Computed values

[PET-MAD-S 1.6+D3(BJ) (machine-learned potential)] Br2FrKNaORb in Imm2: shear modulus (Hill average) = 8.55 GPa, Young's modulus (Hill average) = 21.82 GPa, highest zone-centre vibration of the computed cell = 344.0 cm⁻¹, energy of mixing from FrRbK2OBr2 and FrRbNa2OBr2 in the I4mm structure = -4.218 meV/atom, Poisson's ratio (Hill average) = 0.276, longitudinal speed of sound in a polycrystal = 2.618 km/s
[r2SCAN meta-GGA] β-AlNi, +2% uniaxial strain along [110]: volume = 11.9 Å³ per atom [measured: unstrained AlNi (Pm-3m): volume 11.96 Å³/atom (diffraction)]
[HSE12] K2Li2Se4Sn in C2/m: calculated band gap = 1.45 eV
[rSCAN] MgPd3Pt2 in P-3m1: density of states within about 0.2 eV of the Fermi level = 0.825 states/eV per atom
[r2SCAN meta-GGA] BMg2N3Zn in P6_3/mmc: mean lattice thermal conductivity at 300 K = 31.61 W/(m K), lattice thermal conductivity across the c axis at 300 K = 38.97 W/(m K), lattice thermal conductivity along the c axis at 300 K = 16.88 W/(m K), mean lattice thermal conductivity at 300 K with a single isotope of each element = 34.44 W/(m K)
[HSE06 hybrid DFT] ZnTa2N4 in Fd-3m: volume = 11.9 Å³ per atom
[r2SCAN+SOC] PdSnTi6 in Pm-3: calculated band gap = 0.00 eV
[DFT (PBEsol)] Cs2S2Se2Sn2Sr in C2/m: transverse speed of sound in a polycrystal = 1.296 km/s, elastic Debye temperature = 135.9 K